{"formula": "chalcopyrite silver thiogallate", "case": "under biaxial strain of -3% in the (110) plane", "xc": "HSE06", "strain along the (110) plane normal [%]": 2.893}
{"formula": "hexagonal Rh5Mg", "sg": "P-62m, hexagonal", "xc": "r2SCAN", "density of states N(E) averaged over approximately EF ± 0.2 eV [states/eV per atom]": 1.148}
{"formula": "trigonal AlYN2", "sg": "P3m1, trigonal", "case": "uniaxially strained by +3% along [1-100]", "xc": "r2SCAN", "a-axis length [Å]": 3.537, "cell length c [Å]": 5.415, "calculated density [g/cc]": 4.149, "average distance from each atom to its closest neighbor [Å]": 1.976, "shortest Al nearest-neighbour distance [Å]": 1.848, "largest Al–ligand distance in the first coordination shell [Å]": 2.132}
{"formula": "orthorhombic Al3InP2As2", "sg": "Pmm2, orthorhombic", "xc": "HSE06", "calculated minimum direct band gap [eV]": 2.067}
{"formula": "NaAgLiSb", "sg": "P63mc", "case": "+1% biaxial strain in the (0001) plane", "xc": "r2SCAN", "remark": "doubtful", "lowest zone-centre optic mode frequency (negative when imaginary) [cm⁻¹]": 24.71}
{"formula": "rhombohedral Ga3NO3", "sg": "R-3m, rhombohedral", "xc": "EV93", "calculated minimum direct band gap [eV]": 2.269}
{"formula": "orthorhombic In3Ga2AsBi4", "sg": "Imm2, orthorhombic", "xc": "r2SCAN", "density of states N(E) averaged over approximately EF ± 0.2 eV [states/eV per atom]": 0.057}
{"formula": "orthorhombic Sn2AgAuBa", "sg": "F222, orthorhombic", "xc": "PET-OMat-S (machine-learned potential)", "volume [Å3/atom]": 27.7}
{"formula": "rhombohedral Al2Se3 (aluminium selenide)", "sg": "R-3, rhombohedral", "experiment": "Al2Se3 (defect wurtzite, P63mc): band gap = 3.1 eV (300 K)", "xc": "sX-LDA", "calculated minimum direct band gap [eV]": 1.685}
{"formula": "tetragonal NiPt2Ti", "sg": "P4/mmm, tetragonal", "xc": "SevenNet-l3i5 (machine-learned potential)", "volume [Å3/atom]": 14.3}
{"formula": "rhombohedral Ga4InP2Sb3", "sg": "R3m, rhombohedral", "case": "using the InGa4P2As3 cell parameters", "xc": "r2SCAN", "lowest zone-centre optic mode frequency (negative when imaginary) [cm⁻¹]": 24.17}
{"formula": "cubic Al3BN4", "sg": "P-43m, cubic", "xc": "PBEsol", "ΔEf [eV atom⁻¹]": -1.21}
{"formula": "RbK2I3", "sg": "P-3m1", "xc": "PET-OMat-S (machine-learned potential)", "lowest zone-centre optic mode frequency (negative when imaginary) [cm⁻¹]": 35.57}
{"formula": "tetragonal Zn4BeS5", "sg": "I-4m2, tetragonal", "case": "(001) plane strained biaxially by +2.4%, remaining dimensions unchanged", "xc": "r2SCAN", "average distance from each atom to its closest neighbor [Å]": 2.313, "shortest Be nearest-neighbour distance [Å]": 2.214, "largest Be–ligand distance in the first coordination shell [Å]": 2.214}
{"formula": "CsCl-type cesium bromide", "sg": "Pm-3m, cubic", "experiment": "band gap = 7.3 eV", "xc": "QSGW", "calculated band gap [eV]": 7.54}
{"formula": "rhombohedral LuNaSb2O6", "sg": "R3, rhombohedral", "xc": "LDA", "mean clamped-ion dielectric constant": 4.545, "polarization-averaged long-wavelength refractive index": 2.132, "birefringence Δn (ne − no)": 0.002}
{"formula": "tetragonal CoLaP", "sg": "I4_1md, tetragonal", "case": "using the LaRhP cell parameters", "xc": "r2SCAN", "average distance from each atom to its closest neighbor [Å]": 2.601, "average of the 3 shortest interatomic distances from the Co site [Å]": 2.394}
{"formula": "RbKMg2As2", "sg": "P4mm", "case": "on the lattice of RbKMg2P2", "xc": "PBEsol+D3(BJ)", "calculated minimum direct band gap [eV]": 1.755}
{"formula": "body-centered cubic sulphur hexafluoride", "case": "P = 8 GPa", "xc": "MACE-MPA-0+D3(BJ) (machine-learned potential)", "lowest zone-centre optic mode frequency (negative when imaginary) [cm⁻¹]": -100.6}
{"formula": "tetragonal Co6WTa", "sg": "P4/mmm, tetragonal", "xc": "HSE12s+SOC", "density of states N(E) averaged over approximately EF ± 0.2 eV [states/eV per atom]": 0.578}
{"formula": "monoclinic Sn2CdBeSbAs3", "sg": "Cm, monoclinic", "case": "under biaxial strain of -1.2% in the (001) plane", "xc": "SevenNet-0 (machine-learned potential)", "energy difference ΔE with respect to the unstrained lattice [meV/atom]": 1.258, "⟨σ∥⟩ (tension positive) [GPa]": -0.621}
{"formula": "rhombohedral InCdAsS", "sg": "R3m, rhombohedral", "xc": "PET-MAD-S 1.6 (machine-learned potential)", "volume [Å3/atom]": 27.0}
{"formula": "rhombohedral ZrLi2I6", "sg": "R-3, rhombohedral", "xc": "r2SCAN+D3(BJ)", "electron band mass [m_0]": 1.64}
{"formula": "SrAuP", "sg": "P-6m2", "xc": "PET-OMAD-S (machine-learned potential)", "remark": "without LO-TO splitting", "top zone-centre optical mode [cm⁻¹]": 240}